Computed values

Formula & Space group & Case & Theory & Result & experiment \\
\hline
Cd$_{30}$SnSe$_{16}$S$_{16}$ & Cm & - & r2SCAN+rVV10 & formation energy -0.72 eV per atom & - \\
ordered Li$_{2}$CdSiTe$_{0.5}$Se$_{3.5}$ & Pm & - & HSE06+D3 & calculated least direct gap 2.61 eV; calculated band gap with spin-orbit coupling 2.53 eV; density 4.41 g/cm³; energy above competing phases 13 meV/atom & - \\
Ca$_{3}$Ga$_{2}$V$_{3}$O$_{12}$ & Ia-3d & - & r2SCAN & calculated band gap 0.68 eV & - \\
Rh$_{2}$In$_{3}$ & P-3m1 & - & PBEsol & density 9.69 g/cm³; energy above competing phases 28 meV/atom; states at Fermi level 0.67 per eV per atom & - \\
ZnGeN$_{2}$ & P-4m2 & - & r2SCANh & volume 11.2 Å³ per atom & ZnGeN2 (Pna21): volume 11.40 Å³/atom (diffraction) \\
ordered AgMg$_{0.5}$Cd$_{0.5}$I$_{3}$ & R3 & ion: Mn2+ & a hybrid's calculation of manganese's light (HSE06 ΔSCF on r2SCAN+U's structure, scaled to measurement) & energy of Mn²⁺'s emission 1.86 eV & - \\
Cd$_{30}$SnSe$_{22}$S$_{10}$ & Cm & - & r2SCAN+rVV10 & formation energy -0.71 eV per atom & - \\
CoNi$_{6}$N & R-3 & - & r2SCAN & net magnetic moment 0.00 μB per atom & - \\